First-principles data

ZrNb5 (P2/m); DFT (PBE); shortest Zr nearest-neighbour distance 2.936 Å; first-shell Zr bond distance (max.) 3.420 Å
cubic perovskite cesium tin bromide, under uniaxial strain of +2% in the [110] direction; PBE+D3(BJ); calculated Eg^dir 0.446 eV
orthorhombic AlBN2 (Pmc2_1, no. 26), under uniaxial strain of +2% in the [100] direction; DFT (LDA) (remark: doubtful); direction-averaged hole mass mh (harmonic mean) 1.048 m₀
Li2BiNbO6 (R-3), at 4 GPa; DFT (PBEsol); calculated Eg^dir 1.676 eV
cubic CeOTe (F-43m, no. 216); DFT (LDA) (remark: doubtful); conduction-band effective mass 4.45 m₀
TaNbSb2 (Imm2); revPBE; average volume per atom 22.0 Å³/atom
RuFe2Co (P4/mmm); SevenNet-0 (machine-learned potential) (remark: doubtful: it relaxed to a cell whose proportions differ from the given one's by over 8%); average volume per atom 12.5 Å³/atom
SnPb2Ge3 (I-4m2); MACE-MPA-0 (machine-learned potential); K0 34 GPa
tetragonal Sr2H2ClBr (P4mm, no. 99); DFT (PBEsol); εs 9.4
In2Ga3N5 (C2), -1% uniaxial strain along [010]; GFN1-xTB (tight binding); average volume per atom 14.3 Å³/atom
Ga2Te2S, sheet; DFT (PBEsol); electronic density of states near the Fermi level (within about 0.2 eV) 0.382 states/eV per atom
orthorhombic Mo3ReS8 (Pmm2, no. 25); r2SCAN+D3(BJ); electronic density of states near the Fermi level (within about 0.4 eV) 0.255 states/eV per atom
cubic iron monosilicide (FeSi) (Fm-3m, no. 225); DFT (PBEsol) (remark: not the ground state); ΔEf 0.21 eV atom⁻¹ [experiment: FeSi (P213): formation enthalpy -78.8 kJ/mol (298.15 K)]
hexagonal ordered Ta0.5Nb0.5N (P-6m2, no. 187), under uniaxial strain of +3.6% in the [1-100] direction; WC; electronic density of states near the Fermi level (within about 0.2 eV) 0.079 states/eV per atom; E(ε) − E(0) 23.06 meV per atom; tension-positive uniaxial stress 18.86 GPa
HfTiGe2 (Pmma), -1.2% uniaxial strain along [001]; PET-MAD-S 1.6 (machine-learned potential); E(ε) − E(0) 0.856 meV per atom; tension-positive uniaxial stress -1.356 GPa
bcc indium; MACE-MPA-0 (machine-learned potential); average volume per atom 27.5 Å³/atom [experiment: In (I4/mmm): volume 26.14 Å³/atom (diffraction)]
tetragonal Ge3C (P-4m2, no. 115); DFT (PBEsol) (remark: without LO-TO splitting); maximum zone-center phonon frequency (no LO-TO splitting) 582 cm-1
tetragonal BaCdW2O8 (I-4, no. 82); DFT (LDA); ΔEf -2.57 eV atom⁻¹
tetragonal Ca2TiNbO6 (P4/mmm, no. 123); MACE-MPA-0 (machine-learned potential) (remark: without LO-TO splitting); maximum zone-center phonon frequency (no LO-TO splitting) 611 cm-1
Al3V3N8 (R-3m); PET-MAD-S 1.6+D3(BJ) (machine-learned potential); stiffness matrix element C44 121.9 GPa
orthorhombic ordered SnS0.5Se0.5 (Amm2, no. 38), (001) biaxial strain, ε = -1%; rev-vdW-DF2; E(ε) − E(0) 2.152 meV per atom; half-trace of the in-plane stress tensor (compression negative) -1.315 GPa
hexagonal copper indium diselenide (CuInSe2) (P6_3/mmc, no. 194); r2SCAN+D4; stiffness matrix element C13 42.10 GPa; stiffness matrix element C33 194.5 GPa; stiffness matrix element C44 0.36 GPa; VRH Poisson's ratio 0.421 [experiment: CuInSe2 (I-42d): Poisson's ratio 0.35 (polycrystal, 295 K, from pulse-echo speeds of sound)]
hexagonal Sc6TiTe2 (P-62m, no. 189); DFT (PBEsol); ΔEf -0.56 eV atom⁻¹
HfTiS4 (P-3m1); optB88-vdW (remark: doubtful: it includes the strain energy of another functional's geometry); ΔEf -1.63 eV atom⁻¹
AlN (Fm-3m), +1.6% biaxial strain in the (111) plane; MEAM (force field) (remark: without LO-TO splitting); maximum zone-center phonon frequency (no LO-TO splitting) 412 cm-1 [experiment: AlN (F-43m): highest zone-centre phonon 646 cm⁻¹ (film, infrared spectroscopic ellipsometry)]
hexagonal Zn2Al2O5 (P6_3/mmc, no. 194); SevenNet-0 (machine-learned potential); stiffness matrix element C44 53.93 GPa; VRH Poisson's ratio 0.354; speed of sound (longitudinal, polycrystalline) 7.199 km s⁻¹; polycrystalline shear wave velocity 3.421 km s⁻¹; elastic-constant Debye temperature TD 522.0 K
triclinic CuMnO2 (P-1, no. 2), pressure: 5 GPa; DFT (PBEsol); net magnetization 0.00 μB per atom
trigonal In2Ga2SSe3 (P3m1, no. 156), under uniaxial strain of -1% in the [11-20] direction; PBEsol+D3; average volume per atom 25.6 Å³/atom
rhombohedral MnNiSe2 (R3m, no. 160); DFT (LDA); electronic density of states near the Fermi level (within about 0.2 eV) 0.603 states/eV per atom; average electron speed at the Fermi level 3.015 10⁵ m/s; spin polarization near EF 28.03 %; largest local spin magnetic moment μ_spin 2.874 μB
Ga4Te2SeS (P3m1); MACE-MPA-0+D3(BJ) (machine-learned potential); average volume per atom 26.4 Å³/atom
monoclinic WMo2ReS8 (Cm, no. 8); GFN1-xTB (tight binding) (remark: doubtful: it relaxed to a cell whose proportions differ from the given one's by over 8%); electronic density of states near the Fermi level (within about 0.4 eV) 0.214 states/eV per atom
tetragonal bismuth oxysulfide (Bi2O2S) (I4/mmm, no. 139); DFT (PBE) (remark: doubtful: the cell is unstable against strain in DFT); stiffness matrix element C11 158.1 GPa; stiffness matrix element C12 70.65 GPa; stiffness matrix element C13 39.34 GPa; stiffness matrix element C33 132.1 GPa; stiffness matrix element C44 -7.79 GPa